First-principles data

With DFT-PBE, we obtain for rhombohedral NaYbSe2 [R-3m] (-3% strain along [1-100], no Poisson relaxation) (remark: 4f levels left out) a uniaxial stress, positive in tension of -2.939 GPa.
With DFT-r2SCAN, we obtain for a sheet of InGaSSe (remark: doubtful) an ionization potential of 6.11 eV.
Measurements on unstrained La2O3 (Ia-3) find a volume of 18.62 Å³/atom (diffraction). With DFT-PBE, we obtain for hexagonal lanthana [P-3m1] (ε_[0001] = -1%, uniaxial) a volume of 16.5 Å³/atom.
With DFT-PBEsol, we obtain for orthorhombic SnTiO2Se [Pmm2] a formation energy of -1.66 eV/atom.
Experimentally, unstrained Bi2Al4O9 (Pbam) has a volume of 11.91 Å³/atom (diffraction). With PET-OMAD-S (machine-learned potential), we obtain for orthorhombic Bi2Al4O9 [Pbam] (ε_[010] = +1%, uniaxial) a volume of 12.0 Å³/atom.
With DFT-PBE, we obtain for orthorhombic GeTiO4 [Pmn2_1] a calculated band gap of 1.76 eV.
Experiment gives HfO2 (P21/c) a volume of 11.53 Å³/atom (diffraction). Calculations on orthorhombic HfO2 (hafnia) [Pnma] with PET-OMAD-S (machine-learned potential) yield a volume of 20.3 Å³/atom.
Calculations on trigonal PtSeTe [P3m1] with PBE+D3(BJ) yield a density of states within about 0.2 eV of the Fermi level of 0.331 states/eV per atom and a mean Fermi velocity of 5.468 10⁵ m/s.
Calculations on monoclinic ReFeB8 [C2/m] with PET-OMat-S (machine-learned potential) yield a bulk modulus of 269 GPa.
Calculations on ZnCdCu2F8 [I422] with DFT-PBE yield a largest spin moment on one atom of 0.706 μB.
Calculations on monoclinic HfTi2VO8 [P2] (ε_[010] = -1%, uniaxial) with DFT-PBE (remark: doubtful) yield a density of states within about 0.4 eV of the Fermi level of 0.259 states/eV per atom and a spin polarisation near the Fermi level of 92.82 %.
With EAM (force field), we obtain for monoclinic MoFeAl6 [C2/m] (remark: doubtful: it relaxed to a cell whose proportions differ from the given one's by over 8%) a volume of 16.3 Å³/atom.
Calculations on rhombohedral WSTe [R3m] (+0.75% [0001]/[1-100] shear strain) with PET-OMAD-S+D3(BJ) (machine-learned potential) yield an energy relative to the unstrained cell of 0.192 meV/atom and a shear stress of 0.412 GPa.
Calculations on trigonal GaAl2As3 [P3m1] with GFN1-xTB (tight binding) yield a lowest optical phonon at the zone centre (negative if imaginary) of 43.25 cm⁻¹.
As measured, V2N (P-31m) has a formation enthalpy of -264.5 kJ/mol (298 K). Calculations on tetragonal V2N (divanadium nitride) [P4_2/mnm] with SCAN yield a formation energy of -1.02 eV/atom.
With DFT (LDA), we obtain for Pb2TiTaO6 [P4/mmm] (+0.8% uniaxial strain along [110]) (remark: doubtful) a magnetic moment of 0.00 μB/atom.